DFT results

LuAuSSe (R-3m), on the lattice of LuAgSSe by r2SCAN -> computed band-gap energy 1.13 eV
Al4SiC4 (P63mc), +1.5% biaxial strain in the (0001) plane by GLLB-SC -> computed band-gap energy 2.40 eV; vs measured: unstrained Al4SiC4 (hexagonal wurtzite-type Al4SiC4, P63mc): band gap = 2.5 eV (phase modulated spectroscopic ellipsometry)
Cu2CdSiSTe2Se (Cm) by HSE06 -> computed band-gap energy 1.26 eV
cubic ordered Ba0.5Ca0.5Zn0.5Cd0.5 (F-43m) by HSE06 -> computed band-gap energy 0.00 eV
rhombohedral LiAgPb2Br6 (R3), on the lattice of LiAgPb2Cl6 by r2SCAN -> computed band-gap energy 3.07 eV
rhombohedral In4Ga3P3As4 (R3m) by HSE06 -> computed band-gap energy 0.66 eV
tetragonal ordered Mg0.2Cd0.8S (I-4m2) by N12-SX -> computed band-gap energy 2.58 eV
HgZnSSe (Pmm2) by SCAN0 -> computed band-gap energy 1.85 eV
1T-platinum disulfide (P-3m1) by M05-2X -> computed band-gap energy 3.19 eV; vs measured: band gap = 0.95 eV (layer-type structure)
Al3P2As (P-4m2), at 4 GPa by DD-RSH-CAM -> computed band-gap energy 2.13 eV
tetragonal FrRb3Se2 (P-4m2) by HSE03 -> computed band-gap energy 2.12 eV
orthorhombic VNi (Cmmm) by HISS (remark: doubtful: it relaxed to a cell whose proportions differ from the given one's by over 8%) -> computed band-gap energy 0.00 eV
Ta3Ir2In3 (P-62m) by vdW-DF-cx -> computed band-gap energy 0.00 eV
monoclinic Sr2AlGeP (P2_1/m), on the lattice of Ca2AlGeP by HSE06 -> computed band-gap energy 0.18 eV
tetragonal ordered Mg0.4Hg0.4Zn0.2S (I-4m2) by PBEsol -> computed band-gap energy 1.04 eV
WOBr3 (C2/m) by OFR2 -> computed band-gap energy 0.00 eV